Computed values

Within rev-vdW-DF2, 4Hb-tantalum(IV) selenide is found to have a V/N of 22 Å3/atom. As measured, it has a volume of 21.75 Å³/atom (diffraction).
Within PBEsol, InFe2Zr [P4/mmm] is found to have a mass density of 8.899 g cm⁻³, an avg. NN distance rNN of 2.683 Å, an a of 4.276 Å, a unit-cell edge length c of 3.243 Å and a mean Zr-site bond distance (CN = 14) of 2.860 Å.
Within HSE12, magnesium germanium diphosphide [I-42d] (under biaxial strain of +3% in the (001) plane) is found to have an energy at which optical absorption first reaches 10 per micrometre of 3.027 eV, a spectral reflectance at 589 nm of 26.70 %, a refractive index at a wavelength of 589 nm of 3.138, an absorption index k at 589 nm of 0.000, a refractive index at a wavelength of 193 nm of 2.054 and an absorption index k at 193 nm of 2.542.
Cu2SiSe3 [Cc] (under biaxial strain of -2.4% in the (010) plane) was studied in HSE06, where its calculated band-gap energy equals 1.6 eV.
Within LDA, AuCu3-type Al3Pu (under biaxial strain of +3% in the (001) plane) is found to have a net magnetic moment μ of 0.0 μB/atom.
In12Cr [Im-3] was studied in HSE12s (remark: not the ground state), where its net magnetic moment μ equals 0.3 μB/atom.
Within HSE06, SnSb2O6 [C2/c] ((001) plane strained biaxially by -2.4%, remaining dimensions unchanged) is found to have a calculated band-gap energy of 0.5 eV.
HgEu [Pm-3m] was studied in PET-OMat-S (machine-learned potential), where its shear modulus (VRH average) equals 21.31 GPa, its VRH Young's modulus equals 53.16 GPa, its polycrystalline Poisson's ratio ν (Hill average) equals 0.247, its polycrystalline longitudinal sound velocity equals 2.535 km/s, its polycrystalline transverse sound velocity equals 1.468 km/s and its Debye temperature (elastic) equals 156.8 K.
Pd4CuAg [C2/m] (on the lattice of Pd4CuIn) was studied in PBEsol, where its calculated band-gap energy equals 0.0 eV.
Zr5C4O [Immm] was studied in OFR2, where its V/N equals 13 Å3/atom.
Within r²SCAN, Rb2WClI2Br3 [Fmm2] (+0.5% uniaxial strain along [100]) is found to have a calculated band-gap energy of 0.0 eV.
CoIr3 [I4/mmm] (+1% uniaxial strain parallel to [001]) was studied in HSE12s, where its electronic density of states near the Fermi level (within about 0.2 eV) equals 0.435 states/eV per atom, its spin polarization near the Fermi level equals 1.22 % and its highest spin moment of any atom equals 2.550 μB.
Within v2-sregTM, Hf3S2Se2Te2 [P3m1] ([1-100], [0001] shear strain component = +3.6%) is found to have an electronic density of states near the Fermi level (within about 0.2 eV) of 0.197 states/eV per atom.
InScZn3Se6 [R3] was studied in HSE06, where its formation enthalpy equals -1.0 eV per atom.
Within PBEsol, AlCuFe [P4/nmm] (up-down-up-down spin configuration) is found to have a highest spin moment of any atom of 0.729 μB and an electronic density of states near the Fermi level (within about 0.4 eV) of 1.032 states/eV per atom.
CuLa3 [Pnma] was studied in BEEF-vdW (remark: doubtful: it includes the strain energy of another functional's geometry), where its relative energy vs. the Cmcm polymorph equals 18.27 meV per atom.